First-principles data

formula, symmetry, system, method, remark, result, expt.
tetragonal HfCoNiSi2, I-4m2, -, GGA-PBE, -, net moment 0.15 μB per atom, -
monoclinic PtNi4, C2/m, -, GGA-PBE, -, volume 12.2 Å³ per atom, -
rhombohedral CdZnGe2O6, R3, "Cd_{i}^×, relative to the pure elements, supercell of 40 atoms", PET-OMat-S (machine-learned potential), -, defect formation energy 3.75 eV, -
aktashite (Cu6Hg3As4S12), -, "As_{S}^× (site 4 of 4), relative to the pure elements, supercell of 25 atoms", GGA-PBE, -, defect formation energy 0.91 eV, -
AlN, -, "slab model of the (110) surface, ~11 Å thick, outermost Al replaced by Ga", PW91, -, electron affinity 3.43 eV, -
Cr, -, "slab model of the (001) surface, ~10 Å thick, outermost Cr replaced by Mn", LDA, doubtful, net moment 0.76 μB per atom, -
hexagonal TaMoSe4, P-6m2, "Bi_{Se} (next to 3 Mo), 1 out of 16", PET-OMat-S (machine-learned potential), doubtful: it includes the strain energy of another functional's geometry, substitution energy 1.60 eV, -
monoclinic GeSiC, C2/m, "(010) slab, film thickness 3.4 Å", GGA-PBE, doubtful, density of states within about 0.2 eV of the Fermi level 0.178 states/eV per atom, -
tetragonal MnFe2Ni9, P4/mmm, "Au_{Ni} (site 2 of 4), x_Au = 11.1%", revTPSS, -, density of states within about 0.4 eV of the Fermi level 0.663 states/eV per atom; spin polarisation near the Fermi level -48.60 %; net spin moment of the cell 14.63 μB; largest spin moment on one atom 3.639 μB, -
ZrSiC2, P3m1, "neutral C vacancy (site 3 of 6), 36-atom cell", GGA-PBE, -, mean outward shift of the defect site's first shell of neighbours 0.141 Å; largest shift of a host atom 0.203 Å, -
InS, P63/mmc, "sheet, 2 layers", PBE0@PBE, -, computed smallest direct gap 2.812 eV, "bulk InS (Pnnm): smallest direct gap = 2.45 eV (single crystal, 290 K, electroreflectance)"
Cu5ZnS4Te2, P3m1, "P substituting for S (site 3 of 4), 25% P", LDA, -, density of states within about 0.4 eV of the Fermi level 0.442 states/eV per atom, -